First-principles data

With HISS, we obtain for Si6H14O5 (C2) (at 3 GPa) a calculated band gap of 4.9 eV. Calculations on Zr₃SiP (No. 63) with SOGGA11 yield a formation energy of -1.1 eV/atom. Calculations on PtAuAg₂ (No. 166) with DFT (r2SCAN) yield a lattice constant a of 2.841 Å, a lattice constant c of 28.64 Å, a density of 15.12 g/cm³, a mean distance to the nearest neighbour of 2.841 Å, a shortest distance from Ag to its first shell of neighbours of 2.841 Å and a longest distance from Ag to its first shell of neighbours of 2.936 Å. With AK13, we obtain for MgZn₅S₄Se₂ (No. 156) (at 3 GPa) a hole mass (harmonic mean over directions) of 0.593 m_e. Calculations on PtCo4Ni3 (Pmm2) (+2% biaxial strain in the (010) plane) with DFT (r2SCAN) yield a density of states within about 0.2 eV of the Fermi level of 1.009 states/eV per atom, a spin polarisation near the Fermi level of -72.60 % and a largest spin moment on one atom of 1.990 μB. Calculations on TbPd4Au (F-43m) with DFT-PBEsol yield a calculated band gap of 0.0 eV. With MACE-MPA-0 (machine-learned potential), we obtain for La₂Ir₃Pd₄ (No. 69) (remark: without LO-TO splitting) a highest zone-center phonon frequency of 177 cm-1. With MACE-MPA-0 (machine-learned potential), we obtain for Sc4ZrSe (C2/c) a bulk modulus of 59 GPa. With DFT (r2SCAN), we obtain for V6PdPt (Pm-3) a formation energy of -0.3 eV/atom. With hybrid DFT (HSE06), we obtain for HfCr₄In₃ (No. 123) (remark: doubtful: it relaxed to a cell whose proportions differ from the given one's by over 8%; without LO-TO splitting) a highest zone-center phonon frequency of 180 cm-1. Calculations on 6H-ZnS (No. 186) with LDA+SOC yield a calculated band gap of 2.0 eV. Experiment gives it a band gap of 3.84 eV (6H). Calculations on Pt₃CuAl₂ (No. 156) (on the lattice of Ni3CuAl2) with r2SCAN+rVV10 yield a density of states within about 0.2 eV of the Fermi level of 0.420 states/eV per atom. Calculations on Pt₂Si (No. 194) with DFT (r2SCAN) yield a volume of 15 Å³/atom. In experiments on Pt2Si (I4/mmm), the volume is 15.49 Å³/atom (diffraction). Calculations on Sn2ZrSSe5 (P3m1) with hybrid DFT (HSE06) (remark: doubtful: it includes the strain energy of another functional's geometry) yield a formation energy of -0.8 eV/atom. With AM05, we obtain for Ni5In2Bi (I4/mmm) a density of states within about 0.2 eV of the Fermi level of 0.720 states/eV per atom. Calculations on Al₄GaP₃As₂ (No. 8) with DFT-PBEsol yield a formation energy of -0.5 eV/atom. With PET-OMat-S (machine-learned potential), we obtain for Fe2Co (Cmcm) a volume of 11 Å³/atom. Calculations on Sr₄ZnSi₃ (No. 25) with MACE-MPA-0 (machine-learned potential) yield a formation energy of -0.4 eV/atom. With r2SCAN+D3(BJ), we obtain for C9H6AuClN3PS3 (P-1) (at 6 GPa) (remark: doubtful: the cell isn't fully relaxed) a volume of 11 Å³/atom. Experimentally, C9H6AuClN3PS3 (P-1) at ambient pressure has a volume of 14.03 Å³/atom (100 K, diffraction). Calculations on C₆N₆Te₃ (No. 11) with DFT (LDA) yield a mean electron effective mass of 0.64 m_e. Calculations on Li₂MgSn (No. 216) with SevenNet-0 (machine-learned potential) yield a shear modulus (Hill average) of 6.11 GPa, a Young's modulus (Hill average) of 17.22 GPa, an elastic constant C11 of 32.18 GPa, an elastic constant C12 of 31.67 GPa, an elastic constant C44 of 19.14 GPa and a Poisson's ratio (Hill average) of 0.410. Calculations on KBrI₆ (No. 166) with DFT-PBEsol yield a density of 3.952 g/cm³, a mean distance to the nearest neighbour of 2.903 Å, a lattice constant a of 12.16 Å, a lattice constant c of 8.671 Å and a mean distance from the K site to its 6 nearest neighbours of 3.482 Å. With DFT-PBEsol, we obtain for TiRuAl₂ (No. 216) (+2.25% biaxial strain in the (111) plane, other dimensions held) a calculated smallest direct gap of 0.378 eV. Calculations on Ni₆CuAu (No. 10) with N12 yield a volume of 12 Å³/atom. Calculations on CsRbSb₂O₅ (No. 1) (on the lattice of CsRbBi2O5) with MS-PBEl yield a calculated smallest direct gap of 3.306 eV. Calculations on ZrSi₃O₈ (No. 65) with PET-MAD-S 1.6 (machine-learned potential) yield a volume of 9 Å³/atom. Calculations on KYbS₂ (No. 194) with DFT (r2SCAN) yield a bulk modulus of 50 GPa. Calculations on Zr2Co2Sn (P4/mbm) with MACE-MPA-0 (machine-learned potential) yield a shear modulus (Hill average) of 48.38 GPa, a Young's modulus (Hill average) of 129.8 GPa, an elastic constant C11 of 192.6 GPa, an elastic constant C12 of 114.0 GPa, an elastic constant C13 of 111.4 GPa and an elastic constant C33 of 170.4 GPa. With PET-OMat-S (machine-learned potential), we obtain for orthorhombic AgCNS (+3% biaxial strain in the (001) plane, other dimensions held) an energy relative to the unstrained cell of 3.239 meV/atom and a mean in-plane stress, positive in tension of 0.860 GPa. With rev-vdW-DF2, we obtain for VSnSe₃Te (No. 12) (on the lattice of VPtSe3Te) a mean distance to the nearest neighbour of 2.533 Å and a mean distance from the Sn site to its 6 nearest neighbours of 2.731 Å. Calculations on CsFeI₃ (No. 194) (spins ferromagnetic) with hybrid DFT (HSE06) yield a formation energy of -1.2 eV/atom. With MS0, we obtain for AuAsSe (P21/m) a calculated band gap of 0.0 eV.